| Crystal | Space group | System | experiment | Functional | Remark | Result |
|---|---|---|---|---|---|---|
| Co2Sb2TeS | No. 4 | - | - | MACE-MPA-0 (machine-learned potential) | - | mean atomic volume 19 Å3/atom |
| Ag4TiSe4 | I-42m | V substituting for Ti, 1 in 4 | - | DFT-PBEsol | - | net magnetic moment of the simulation cell (spin only) 1 μB; highest spin magnetic moment among all atomic sites 1.032 μB |
| Ba2Pd6SiP | No. 166 | neutral Ba self-interstitial, 30-atom host supercell, chemical potentials taken from the elemental phases | - | DFT-HSE06 | doubtful: it includes the strain energy of another functional's geometry | defect formation enthalpy ΔH_f 3.1 eV |
| (100) W5Ag3 surface | No. 71 | 8.3 Å thick film | - | TM | - | density of states within about 0.2 eV of the Fermi energy 0.831 states/eV per atom |
| (0001) Ag5Al2 surface | No. 166 | 15.8 Å thick film | - | optB88-vdW | - | density of states within about 0.2 eV of the Fermi energy 0.288 states/eV per atom |
| (001) Ba3Au4Cu2 surface | No. 12 | 8.7 Å thick film | - | DFT (LDA) | doubtful | density of states within about 0.2 eV of the Fermi energy 0.332 states/eV per atom |
| CsAgBr2 | - | slab model of the (100) surface, thickness ~10 Å, Li replacing the outermost Ag atoms | - | vdW-DF3-opt1 | - | conduction band minimum below the vacuum level 2.7 eV |
| Hf3TiN4 | No. 123 | neutral vacant Hf site (site 2 of 2), 32-atom host supercell, chemical potentials taken from the elemental phases | - | DFT-HSE06 | doubtful: it includes the strain energy of another functional's geometry | defect formation enthalpy ΔH_f 2.0 eV |
| Ni3Sn2Sb2 | No. 1 | - | - | vdW-DF3-opt1 | - | density of states within about 0.4 eV of the Fermi energy 0.441 states/eV per atom |
| SnSi3 | No. 1 | neutral vacant Sn site (site 1 of 2), supercell of 32 atoms, under tin-rich conditions | - | DFT-HSE06 | doubtful: it includes the strain energy of another functional's geometry | defect formation enthalpy ΔH_f 3.8 eV |
| SrCo2Ga5 | Immm | - | - | MACE-MPA-0 (machine-learned potential) | - | formation enthalpy -0.4 eV/atom |
| NiBiF5 | No. 15 | O dopant on a F site (site 1 of 3), 1 out of 20 | - | DFT-r2SCAN | not the ground state | energy of substitution 2.6 eV |
| (100) RbLiSe surface | No. 129 | 11.4 Å thick film | - | DFT-PBEsol | - | VBM depth below vacuum 4.0 eV |
| HfSn4S9Se | Cm | sheet, 1 layer | - | r²SCAN+D3(BJ)-ATM | - | cleavage energy 0.2 J/m2 |
| Co2AlGe2 | No. 164 | - | - | DFT (LDA) | - | density of states within about 0.4 eV of the Fermi energy 0.425 states/eV per atom |
| Hf2S3 | No. 148 | neutral vacant S site, supercell of 30 atoms, under sulfur-rich conditions | - | DFT-HSE06 | doubtful: it includes the strain energy of another functional's geometry | defect formation enthalpy ΔH_f 4.4 eV |
| NbRuCo4 | F-43m | Zr substituting for Nb, 1 in 4 | - | rVV10 | - | density of states within about 0.4 eV of the Fermi energy 1.352 states/eV per atom; electron spin polarization in an energy window around E_F -37.67 %; net magnetic moment of the simulation cell (spin only) 23.29 μB; highest spin magnetic moment among all atomic sites 1.353 μB |
| Ba2Zn7Al | No. 115 | - | - | DFT-r2SCAN | - | density of states within about 0.4 eV of the Fermi energy 0.566 states/eV per atom |
| Ca2Pd6Sb | C2/m | Au substituting for Pd (10-fold site), 1 in 24 | - | DFT-HSE06 | doubtful: it includes the strain energy of another functional's geometry | energy of substitution 0.4 eV |
| (11-20) La5As4Bi surface | No. 166 | 8.7 Å thick film | - | N12 | doubtful: it includes the strain energy of another functional's geometry | surface energy γ 1.0 J/m2 |
| Cd2SeS | No. 65 | - | - | GAM | - | computed electronic band gap 1.0 eV |
| Sc2RuIn | P4/mmm | (110) surface, 4.6 Å film | - | DFT-r2SCAN | - | surface energy γ 1.4 J/m2 |
| Ti2MoAu | Fm-3m | (110) surface, 4.5 Å film | - | PET-OMAD-S (machine-learned potential) | - | surface energy γ 1.9 J/m2 |
| CdHgZn4S6 | P3m1 | neutral H interstitial, 36-atom cell | - | DFT-r2SCAN | - | maximum atomic displacement in the host lattice 0.534 angstrom |
| UB2O6 | No. 5 | 2D sheet, 3-layer slab | - | mBEEF | - | conduction band minimum below the vacuum level 6.0 eV |
| BaAlSnH | P3m1 | - | - | DFT-HSE06 | - | computed electronic band gap 1.1 eV |
| Ca3Ru4Ge4 | I-43m | Zn substituting for Ge, 1 in 12 | - | r²SCAN+SOC | - | density of states within about 0.4 eV of the Fermi energy 0.526 states/eV per atom |
| CdZn5Se6 | No. 8 | P dopant on a Se site (site 1 of 6), 1 out of 18 | undoped CdZn5Se6 (alloy, F-43m): band gap 2.43 eV (295 K, free-exciton photoluminescence) | DFT-r2SCAN | - | computed width of the largest electronic gap close to E_F 1.662 eV; computed gap between the highest occupied and lowest unoccupied levels 0.000 eV |
| wurtzstannite Cu2ZnGeS4 | - | Pt dopant on a Cu site, 1 out of 8 | - | DFT-r2SCAN | - | energy of substitution 1.7 eV |
| (100) V5Ru2Fe surface | No. 139 | 10.3 Å thick film | - | DFT-PBEsol | - | surface energy γ 3.1 J/m2 |
| Mn2SnS6 | No. 12 | neutral vacant S site (next to 1 Mn and 2 Sn), 27-site supercell | - | DFT (LDA) | doubtful: the moment doesn't fit the electron count, so bands are partly filled on this k-mesh | computed gap between the highest occupied and lowest unoccupied levels 0.000 eV |
| Mn2Cl2BrI | Cm | neutral Cl vacancy (site 2 of 2), 24-atom cell | - | optB88-vdW | doubtful: the cell, or its vacuum, may be too small for this result | computed width of the largest electronic gap close to E_F 0.618 eV; computed gap between the highest occupied and lowest unoccupied levels 0.027 eV |